Calculated properties

## defect chalcopyrite ZnGa2S4 (space group I-4)
GGA-PBEsol results
ρ_calc: 3.833 g/cm^3
mean NN distance: 2.308 Å
lattice parameter a: 5.270 Å
lattice parameter c: 10.39 Å
Zn-site bond length averaged over the 4 nearest neighbours: 2.327 Å
observed: density 3.8 g/cm³ (defect chalcopyrite, structure uncertain), a = 5.274, c = 10.44 Å (thiogallate)

## Pt3Al7 (space group Im-3m)
DFT-LDA results
lattice parameter a: 8.682 Å
ρ_calc: 7.857 g/cm^3
mean NN distance: 2.537 Å

## Sn4S7Se (space group R3m)
GGA-PBEsol results
remark: doubtful
harmonic mean of the directional hole effective masses: 0.892 m_e

## Pt3Ni5Si8 (space group Cm)
GGA-PBE results
ΔE_f: -0.56 eV/atom

## YSc4N5 (space group R-3m), biaxially strained by +0.8% in the (10-10) plane
GGA-PBEsol results
strain energy: 1.943 meV atom⁻¹
average in-plane stress (σ_xx + σ_yy)/2 (tensile > 0): 3.579 GPa

## SrCuVF7 (space group C2)
r²SCAN results
maximum local spin moment: 1.800 Bohr magnetons

## baddeleyite-type HfO2, biaxially strained by -1% in the (001) plane
PET-OMat-S (machine-learned potential) results
strain energy: 2.890 meV atom⁻¹
average in-plane stress (σ_xx + σ_yy)/2 (tensile > 0): -4.067 GPa

## ordered Si0.5Ge0.5 (space group Imm2)
Tersoff (force field) results
cell volume per atom: 21.3 Å3/atom

## CsSrCl3 (space group P1)
revPBE+D3(BJ) results
remark: doubtful
harmonic mean of the directional hole effective masses: 2.344 m_e

## CaSnS3 (space group P4mm)
GGA-PBEsol results
cell volume per atom: 25.8 Å3/atom

## TiTaCN (space group P4/mmm)
GGA-PBE results
C13: 126.8 GPa
C33: 655.8 GPa
C44: 164.7 GPa
orientationally averaged unscreened plasma frequency: 7.462 eV
in-plane Drude plasma frequency: 7.522 eV
bare c-axis plasma frequency ω_p,c: 7.340 eV

## NbHf3Se2Te6 (space group P3m1)
rev-vdW-DF2 results
ρ_calc: 7.659 g/cm^3
mean NN distance: 2.807 Å
lattice parameter a: 3.782 Å
lattice parameter c: 27.16 Å
Nb-site bond length averaged over the 6 nearest neighbours: 2.754 Å

## Sb3GaSe4Te2, 2D sheet, +0.5% equibiaxial in-plane strain
HSE06@PBE results
remark: doubtful
EA: 4.55 eV

## β′-AgZn
GGA-PBEsol results
lattice parameter a: 3.115 Å
ρ_calc: 9.520 g/cm^3
mean NN distance: 2.698 Å
observed: a = 3.16 Å (β', cP2)

## BaCaNb2O6 (space group P4/mmm)
PW91 results
calculated VBM–CBM gap: 0.00 eV

## SrNi2As2 (space group P4/nmm)
GGA-PBE results
remark: doubtful: it includes the strain energy of another functional's geometry
ΔE_f: -0.59 eV/atom

## NbV2Si6 (space group C2/m)
GGA-PBE results
cell volume per atom: 13.5 Å3/atom

## ordered GaP0.2As0.8 (space group I-4), biaxially strained by +0.75% in the (001) plane
GGA-PBE results
strain along the (001) plane normal: -0.635 %

## GeSiO4 (space group P321), +2% biaxial strain in the (0001) plane
PET-OMat-S (machine-learned potential) results
cell volume per atom: 17.8 Å3/atom

## GaAlAsSb (space group R3m), under uniaxial strain of +1.5% in the [0001] direction
PET-OMAD-S (machine-learned potential) results
strain energy: 1.730 meV atom⁻¹
uniaxial stress (+ tensile, − compressive): 1.443 GPa

## NaBiCl4, sheet
GGA-PBEsol results
ionization energy: 7.49 eV

## Li4TaBiNb2O12 (space group R3), under uniaxial strain of +3% in the [0001] direction
PBE0@PBE results
calculated VBM–CBM gap: 4.07 eV

## zinc-blende AlN
r²SCAN results
ε(0): 8.0
observed: AlN (F-43m): static permittivity 8.07 (film, from the ellipsometric dielectric function)

## AgCrS2 (space group C2/m), biaxially strained by +1.2% in the (001) plane
GGA-PBEsol results
calculated VBM–CBM gap: 0.32 eV

## SnSi4CGe4 (space group Cm), biaxially strained by +0.8% in the (001) plane
DFT-LDA results
electronic DOS in a window of about ±0.2 eV centered on the Fermi energy: 0.080 states/eV per atom

## CrTi2ZrN4 (space group P2/m)
GGA-PBEsol results
magnetic moment per atom: 0.17 μB/atom

## ordered MgBr1.5I0.5 (space group P3m1), under uniaxial strain of +3% in the [11-20] direction
PBE+D3(BJ) results
⟨ε_⊥⟩: -0.727 %

## FeTaSe4 (space group P-6m2)
DFT-LDA results
electronic DOS in a window of about ±0.2 eV centered on the Fermi energy: 0.712 states/eV per atom
spin polarisation near the Fermi level: -17.06 %
maximum local spin moment: 1.505 Bohr magnetons

## Ti4V3MoN4 (space group Pmm2), biaxially strained by +1.5% in the (010) plane
DFT-LDA results
calculated VBM–CBM gap: 0.00 eV

## ordered Mg0.5Zn0.5Se (space group P63mc), at 8 GPa
MACE-MPA-0+D3(BJ) (machine-learned potential) results
cell volume per atom: 21.9 Å3/atom

## Ta5Nb (space group P2/m), under uniaxial strain of +2.4% in the [001] direction
PET-MAD-S 1.6 (machine-learned potential) results
cell volume per atom: 18.3 Å3/atom

## NaLuS2 (space group R-3m)
r²SCAN results
harmonic mean of the directional hole effective masses: 0.520 m_e